Computed values

Formula & Space group & Case & Method & Remark & Result & experiment \\
\hline
GaTa4Se8 & No. 216 & point defect Nb(Ta), Nb doping level: 6.25% & DFT (r2SCAN) & doubtful: the cells may differ in a second way, such as a distortion that only some of them made, so their differences needn't come from the stated change & DOS near EF (about ±0.4 eV) 0.327 states/eV per atom & - \\
ordered Sc0.5Ga0.5N & No. 5 & - & DFT-PBE & - & cell volume per atom 11 Å³ per atom & - \\
L12 FeNi3 & Pm-3m & - & DFT-PBEsol & - & cell volume per atom 11 Å³ per atom & volume 11.14 Å³/atom (diffraction) \\
dhcp aluminium(0001) surface & - & t_film = 7.0 Å & DFT-PBEsol & - & surface energy γ 0.9 J/m^2 & Al (Fm-3m): mean surface energy 1.1 J/m² (300 K, approximate) \\
CoCuAs4 & P-1 & - & PET-OMat-S (machine-learned potential) & - & Hill shear modulus 38.18 GPa; Hill Young's modulus EH 100.4 GPa & - \\
Cs4H4SeS3O16 & No. 1 & - & DFT-PBE & - & alloy formation enthalpy from the P21/c parent compounds CsHSO4 and CsHSeO4 0.628 meV per atom & - \\
CoNiAl(11-20) surface & No. 156 & t_film = 3.9 Å & DFT-PBE & - & surface energy γ 2.1 J/m^2 & - \\
Sc4AlGaN6 & No. 8 & - & DFT-PBE & doubtful: it includes the strain energy of another functional's geometry & formation energy -1.4 eV per atom & - \\